Simulation summary

formula	symmetry	theory	volume per atom [A^3/atom]	measured
CsCdAuS2	Cmme	hybrid DFT (HSE06)	29.7	volume = 27.93 Å³/atom (diffraction)
marcasite-type RuAs2	Pnnm	DFT (PBE)	17.2	volume = 16.61 Å³/atom (diffraction)
defect chalcopyrite ZnGa2S4	I-4	r²SCAN+D3	20.5	-
rock-salt AgF	Fm-3m	DFT (PBEsol)	14.6	volume = 14.89 Å³/atom (diffraction)
wurtzite ZnO	-	hybrid DFT (HSE06)	12.0	volume = 11.90 Å³/atom (298 K, diffraction)
IrSe2	Pnma	LAK	20.6	volume = 19.35 Å³/atom (diffraction)
V2AlC MAX phase	P63/mmc	r²SCAN+rVV10	11.8	-
CdGeP2 chalcopyrite	-	SCAN	22.3	volume = 22.15 Å³/atom (diffraction)
Ba2ZnV2O8	P21/c	r²SCANh	15.2	volume = 15.12 Å³/atom (diffraction)
green phase BaDy2CuO5	-	r²SCAN+D3	13.5	volume = 13.73 Å³/atom (diffraction)
NaAsS2	P21/c	PBE0	24.2	volume = 23.13 Å³/atom (diffraction)
cadmium thiogallate (CdGa2S4)	-	hybrid DFT (HSE06)	23.1	volume = 22.37 Å³/atom (diffraction)
KB6	Pm-3m	revTPSS	10.6	-
La3CuGeSe7	P63	revPBE+D3	24.6	volume = 25.46 Å³/atom (diffraction)
YbAgGe	P-62m	MS2	19.9	volume = 19.81 Å³/atom (diffraction)
K2ZnSn2Se6	P4/ncc	r²SCAN+rVV10	29.5	volume = 29.55 Å³/atom (293 K, diffraction)